Formula & Space group & System & Theory & Remark & Result & experimental value \\
\hline
Na2TaNbO6 & R-3 & - & MACE-MPA-0 (machine-learned potential) & - & bulk modulus B$_0$ 134 GPa & - \\
MgSiN$_2$ & P3m1 & - & DFT-PBEsol & - & lowest zone-center optical phonon frequency (negative if imaginary) 201.3 cm⁻¹ & - \\
Ba$_2$TiSnO$_6$ & P4/mmm & +0.8% biaxial strain in the (001) plane & DFT-r2SCAN & - & computed bandgap 2.85 eV & - \\
SnSb$_2$Te$_4$ & - & two-dimensional crystal, +1.6% biaxial strain in its plane & DFT-r2SCAN & - & electron affinity (EA) 4.49 eV & - \\
BiSbS$_3$ & R3m & +3% uniaxial strain along [1-100] & vdW-DF-cx & - & cell volume per atom 25.1 A^3/atom & - \\
K2NiF4-type Ca2SiO4 & I4/mmm & - & DFT-r2SCAN & - & cell volume per atom 10.6 A^3/atom & Ca2SiO4 (P21/c): volume = 12.32 Å³/atom (diffraction) \\
rhombohedral BiFeO3 & R3c & at 5 GPa & DFT-r2SCAN & - & magnetization M 0.00 μB/atom & BiFeO3 (perovskite): saturation moment per atom = 0.01 μB (in a saturating field, 5 K, weak ferromagnetism of canted antiferromagnet, epitaxial film, SQUID magnetometry) \\
AgHgIn6 & P-6m2 & -0.5% biaxial strain in the (0001) plane & DFT-PBEsol & - & cell parameter a 6.497 Å; c 5.207 Å; ρ$_{calc}$ 8.702 g/cm3; average nearest-neighbor distance 3.187 Å; minimum first-shell distance around Hg 3.204 Å; maximum distance from Hg to its first-shell neighbors 3.249 Å & - \\
B5P2As2Sb & Imm2 & - & SCAN & - & direction-averaged hole mass m$_h$ (harmonic mean) 0.256 m_e & - \\
Au3Ag2Sn & C2/m & -0.5% biaxial strain in the (001) plane & DFT-r2SCAN & - & cell volume per atom 18.4 A^3/atom & - \\
AgInSe$_2$ & I4/mcm & - & PET-OMAD-S (machine-learned potential) & without LO-TO splitting & top zone-centre optical mode 239 cm⁻¹ & AgInSe2 (I-42d): highest zone-centre phonon = 219 cm⁻¹ (single crystal, polarised far-infrared reflectivity at room temperature) \\
ordered AlSb$_{0.75}$P$_{0.25}$ & P$\bar{4}$3m & - & r²SCAN+D3(BJ) & - & cell volume per atom 26.6 A^3/atom & - \\
HgSnCO & R3m & +1.8% shear strain between [1-100] and [0001] & DFT-PBE & - & computed bandgap 0.00 eV & - \\
LaPb$_2$TaO$_6$ & R$\bar{3}$ & - & SevenNet-l3i5+D3(BJ) (machine-learned potential) & - & c$_{44}$ 41.88 GPa; Voigt-Reuss-Hill Poisson ratio ν$_{VRH}$ 0.346; longitudinal wave velocity of the polycrystalline aggregate 4.075 km/s; polycrystalline shear wave velocity 1.979 km/s; elastic Debye temperature θ$_D$ 265.4 K & - \\
Na$_2$MnF$_6$ & Fm$\bar{3}$m & - & DFT-PBEsol & - & formation energy per atom -2.57 eV per atom & - \\
γ-WO$_3$ & - & +1% biaxial strain in the (001) plane & DFT-PBEsol & - & strain-induced change in total energy 0.678 meV atom⁻¹; average in-plane stress (tensile positive) 1.067 GPa & - \\